We ran DD-r2SCANH on GdCuO<sub>2</sub> (P6<sub>3</sub>/mmc) (-2% (0001) biaxial strain) and found that its magnetic moment per atom is 1.8 μB per atom.

When MgMnC<sub>2</sub>O<sub>6</sub> (R-3) is calculated with r2SCAN, the magnetic moment per atom is 0.5 μB per atom.

When Zr2Co2Au (Immm) is calculated with r2SCAN, the magnetic moment per atom is 0.2 μB per atom.

When Mn<sub>2</sub>CoAl (F-43m) (uniaxially strained by -0.5% along [001]) is calculated with PBEsol (remark: doubtful), the magnetic moment per atom is 0.5 μB per atom. In experiments on unstrained Mn2CoAl (F-43m), the saturation moment per atom is 0.5 μB (polycrystal, 5 K, SQUID magnetometry).